Ga2AlO4 (space group C2/m), (10-1) face / r²SCAN / surface energy σ 1.02 J/m^2
KZr5N6 (space group R-3m) / r²SCAN (remark: the magnetic order is undecided) / maximum atomic magnetic moment μ_max 0.08 Bohr magnetons / saturation magnetic polarisation Js 0.03 T / magnitude of the spin polarisation of the Fermi-level density of states 54 %
Na4TeO5 (space group P-1) / r²SCAN / mean atomic volume 12.1 Å³ per atom [measured: volume 11.88 Å³/atom (diffraction)]
W2PN (space group P-6m2) / r²SCAN / modulus of rigidity 156 GPa / Young's modulus of elasticity 402 GPa
MnGeO4 (space group Cmmm) / r2SCAN, at 300 K with vibrations / r2SCAN volume at 300 K including vibrational effects 9.37 Å³ per atom
AlMo(BO3)2 (space group R-3), temperature: 300, mass of: Al, mass: 96.0 / Boltzmann equation in r2SCAN, with Al's mass set to 96 / mean phonon Γ/ω at 300 K (r2SCAN BTE, atomic mass of one species altered) 0.76 % / relative coherence contribution to the lattice thermal conductivity at 300 K (BTE, r2SCAN, one element's mass changed) 1.01 % / four-phonon contribution to the total scattering rate of heat-carrying phonons at 300 K with one element's mass modified (BTE, r2SCAN) 2.0 % / mean free path Λ50 at which the normalized cumulative κ_lat reaches 0.5 (r²SCAN BTE, one element's mass modified, T = 300 K) 90.0 nm
2H-LiNbSe2 / r2SCAN+rVV10 / modulus of rigidity 53 GPa / Young's modulus of elasticity 129 GPa
CoAl5Te3O18 (space group P321), (11-21) face, spin-restricted / r²SCAN (remark: may be polar) / surface energy σ 1.69 J/m^2
zircon-type TaBO4, temperature: 300, mass of: Ta, mass: 45.0 / Boltzmann equation in r2SCAN, with Ta's mass set to 45 / directionally averaged κL at 300 K from the r2SCAN phonon BTE with one element's mass altered 58.17 W/mK / largest principal value of the r2SCAN BTE lattice thermal conductivity tensor at 300 K with the mass of one element artificially altered 72.22 W/mK / smallest principal component of the lattice thermal conductivity tensor at 300 K from the Boltzmann transport equation with r²SCAN and a modified mass for one element 51.14 W/mK / ratio of maximum to minimum directional lattice thermal conductivity at 300 K from the Boltzmann transport equation with r2SCAN and an altered atomic mass for one element 1.41 / r2SCAN BTE isotope-pure κph at T = 300 K, averaged over directions, with one element assigned a different mass 58.55 W/mK / mean phonon Γ/ω at 300 K (r2SCAN BTE, atomic mass of one species altered) 0.52 %
K2Zn3SnP4 (space group Cm) / HSE / magnetization M 0.00 μ_B/atom
In4Te2Se3 (space group P-3m1), spin-orbit: if heavy / the Boltzmann equation for a metal (on r2SCAN's electron-phonon coupling, with PBEsol's spin-orbit correction) / intrinsic (phonon-limited) resistivity ρe-ph at T = 300 K (r²SCAN plus SOC correction, if any) 64.60 μΩ cm / ρph(300 K) along the best-conducting direction (r2SCAN, SOC-corrected where applicable) 45.53 μΩ cm / ρ_max/ρ_min over directions (r2SCAN, SOC-corrected where applicable) 8.71 / electron MFP at 300 K (r²SCAN, incl. SOC correction if any) 5.2 nm / electron Drude lifetime τD at T = 300 K from r2SCAN, with spin–orbit correction if any 5.9 fs / line resistivity at 8 nm linewidth and 300 K (square cross-section, r2SCAN with any spin-orbit coupling correction) 63.8 μΩ cm
Ca4Ti2Ta3N9 (space group P2/m) / GGA-PBEsol / mean atomic volume 11.4 Å³ per atom
ScPt2Pb (space group P6_3/mmc) / r²SCAN / formation enthalpy -0.75 eV atom⁻¹
LiCaBr3Cl2 (space group Pnma) / r2SCAN, on the structure from r2SCAN, of the electrons alone, at long wavelengths / n (r²SCAN) 2.115 / r²SCAN-calculated refractive index anisotropy Δn 1.248
2H-MoS2 (space group P6_3/mmc) / r2SCAN+rVV10 / D_calc 4.90 g/cm3 / formation energy with respect to competing phases -258 meV/atom / cohesive energy 5.04 eV atom⁻¹ [measured: density 4.9 g/cm³ (given as specific gravity), cohesive energy 5.13 eV per atom (heats of formation)]
ScAg2In (space group Fm-3m) / Meep, on r2SCAN / image contrast of the mask's dense lines 94.1 % / mask ΔBF between two pitches 12.5 nm
Cu7AgP16 (space group P1), temperature: 300 / r²SCAN / c-axis lattice thermal conductivity at 300 K from the Boltzmann transport equation with r2SCAN 0.92 W/mK
TaWB2 (space group I-4m2) / r²SCAN / modulus of rigidity 224 GPa / Young's modulus of elasticity 548 GPa
CdBe4Te5 (space group I-4m2) / r2SCAN+rVV10 / B0 57 GPa
GeSiB2As4O13 (space group P1) / r2SCAN0 / mean atomic volume 15.8 Å³ per atom
PON (space group P2_12_12_1) / r²SCAN / electron effective mass for density of states calculations 0.58 m₀ / DOS effective mass md* for holes 3.84 m₀ / smallest splitting between the lowest and next conduction bands near the conduction band minimum 0.05 eV / m*e along the lightest axis 0.53 m₀ / maximum directional electron effective mass 0.68 m₀ / energy separation between the CBM and the opposite-spin conduction band edge 0.00 eV
wurtzite MgS / r2SCAN+rVV10 with the gap of HSE06, with independent particles / largest principal refractive index in the long-wavelength limit 1.98 / E0 (Wemple-DiDomenico model) 7.9 eV
K2Sn2Se3 (space group I2_13), (110) face / r²SCAN / surface energy σ 0.20 J/m^2
Cs2Sb2(O2)F10 (space group P2/m) / HSE / calculated smallest direct gap 5.14 eV
KNa4(CN2)2(N3) (space group C2/m) / r²SCAN / εs 6.4
Tc6GeSi (space group P4/mmm), (001) surface / GGA-PBEsol / work function 4.59 eV
FeCo2Ni3 (space group Cmmm) / r²SCAN / mean atomic volume 10.8 Å³ per atom
BiTe (space group R-3m) / r2SCAN+rVV10, from the optical spectrum / free-carrier plasma energy 10.47 eV
Ca2V2O7 (space group P2_1/c) / r2SCAN+U / D_calc 3.00 g/cm3
MnCrNbO6 (space group P4_2nm) / r²SCAN / mean atomic volume 10.3 Å³ per atom
BaLaNb2O3N3 (space group R3), (0001) face / r²SCAN (remark: may be polar) / surface energy σ 1.80 J/m^2
Ti3GeN2 (space group P6_3/mmc) / anisotropic Eliashberg theory in r2SCAN / anisotropic Migdal–Eliashberg critical temperature Tc (r²SCAN, SOC-corrected where applicable) 3.6 K